DFT results

Task: estimate the r2SCAN meta-GGA result for trigonal ordered Ge0.75Si0.25O2 (P3221, trigonal).
Answer: electron-phonon contribution to the band gap temperature coefficient at 300 K (fixed lattice) -1.17 meV/K, fixed-lattice el-ph contribution to ΔE_g(ZPR) -682 meV and electron-phonon renormalization of the band gap at 300 K (fixed lattice) -906 meV

Q: What does r2SCAN+U give for monoclinic VSiO3 (C2/c, monoclinic) (at 600 K)?
A: The intragrain lattice thermal conductivity along a for a grain size of 100 nm is 5.9 W/(m K), the b-axis lattice thermal conductivity of a single 100 nm grain is 5.2 W/(m K) and the intragrain lattice thermal conductivity along c for a grain size of 100 nm is 8.2 W/(m K).

Q: What does r2SCAN meta-GGA give for tetragonal AlSr2O3F (P4/nmm, tetragonal) (at 600 K)?
A: The wavenumber below which vibrational modes carry 50% of the heat current is 95 cm^-1 and the wavenumber below which vibrational modes carry 90% of the heat current is 487 cm^-1.

Task: estimate the r2SCAN meta-GGA result for Ba3Pb2(BO3)3Cl (C2221).
Answer: max. EO coefficient r_ij 0.96 pm/V, (n³r)_max 6.44 pm/V and maximum electro-optic figure of merit n³r/ε (ε along the field) 0.33 pm/V

Task: estimate the r2SCAN meta-GGA result for monoclinic BaSrC2O6 (C2/c, monoclinic).
Answer: electronic dielectric constant 2.64, ionic dielectric constant ε_ion 4.77, RI 1.62, birefringence 0.163, sub-gap reflectivity R 0.056 and α_el 12.3 Å³ per formula unit

Q: What does HSE06 + SOC give for holes in the valence band of monoclinic PaCs2F7 (C2/c, monoclinic) (remark: The holes are so heavy that they may hop rather than move in bands, which the calculation assumes)?
A: The maximum power factor per unit relaxation time (PF/τ) at 300 K is 1.8 ×10¹⁰ W/(m K² s), the maximum power factor per unit relaxation time (PF/τ) at 600 K is 1.3 ×10¹⁰ W/(m K² s) and the maximum power factor per unit relaxation time (PF/τ) at 900 K is 1.3 ×10¹⁰ W/(m K² s).

Q: What does r2SCAN meta-GGA give for monoclinic In3LaS6 (P21/m, monoclinic) (at 300 K)?
A: The wavenumber below which vibrational modes carry 50% of the heat current is 37 cm^-1 and the wavenumber below which vibrational modes carry 90% of the heat current is 122 cm^-1.

Q: What does r2SCAN meta-GGA give for monoclinic CsCN5 (P21/c, monoclinic)?
A: The phonon cutoff frequency is 1499 cm^-1, the average phonon frequency is 632 cm^-1, the Debye temperature from the mean phonon frequency is 1213 K, the largest gap in the vibrational density of states (VDOS) is 174 cm^-1, the zero-point energy correction is 117.6 meV/atom and the constant-volume specific heat capacity at 298 K is 0.444 J/(g K).

Task: estimate the r2SCAN meta-GGA result for Mn5Si2 (P41212).
Answer: average on-site harmonic force constant for manganese 151 N/m and average on-site harmonic force constant for silicon 151 N/m

Task: estimate the r2SCAN meta-GGA result for CdAu2F8 (P4/mcc) (at 300 K).
Answer: κ_L,a 1.3 W/(m K), b-direction phonon thermal conductivity k_ph 1.3 W/(m K) and c-axis phonon thermal conductivity k_ph 1.9 W/(m K)

Q: What does r2SCAN meta-GGA give for KYb3F10 (Fm-3m) (at 600 K)?
A: The cutoff frequency for 50% of the phonon heat transport in 100 nm grains is 50 cm^-1 and the cutoff frequency for 90% of the phonon heat transport in 100 nm grains is 137 cm^-1.

As measured, Sr2CuTeO6 (I4/m) has a highest zone-centre phonon of 750.6 cm⁻¹ (polycrystal, 295 K, Raman).
Task: estimate the r2SCAN meta-GGA result for double perovskite strontium copper tellurate (remark: without LO-TO splitting).
Answer: highest optical phonon frequency at Γ 712 cm^-1

Task: estimate the HSE06 + SOC result for holes in the valence band of monoclinic Ga4CaO7 (C2/c, monoclinic).
Answer: absolute Seebeck coefficient S(T = 600 K) at doping level N = 1e+18 cm⁻³ 720 uV/K, absolute Seebeck coefficient S(T = 600 K) at doping level N = 1e+19 cm⁻³ 521 uV/K, absolute Seebeck coefficient S(T = 600 K) at doping level N = 1e+20 cm⁻³ 322 uV/K and absolute Seebeck coefficient S(T = 600 K) at doping level N = 1e+21 cm⁻³ 111 uV/K

Q: What does r2SCAN meta-GGA give for monoclinic MoDyO4F (P21/c, monoclinic) (remark: without LO-TO splitting)?
A: The highest optical phonon frequency at Γ is 995 cm^-1.

Task: estimate the HSE06 + SOC result for holes in the valence band of tetragonal CdAg2SiS4 (I-42m, tetragonal).
Answer: absolute Seebeck coefficient S(T = 900 K) at doping level N = 1e+18 cm⁻³ 727 uV/K, absolute Seebeck coefficient S(T = 900 K) at doping level N = 1e+19 cm⁻³ 529 uV/K, absolute Seebeck coefficient S(T = 900 K) at doping level N = 1e+20 cm⁻³ 333 uV/K and absolute Seebeck coefficient S(T = 900 K) at doping level N = 1e+21 cm⁻³ 156 uV/K

Task: estimate the r2SCAN and r2SCAN+rVV10 result for orthorhombic Ba5P2OS (Cmc21, orthorhombic).
Answer: max. EO coefficient r_ij 6.09 pm/V, (n³r)_max 108 pm/V and maximum electro-optic figure of merit n³r/ε (ε along the field) 5.10 pm/V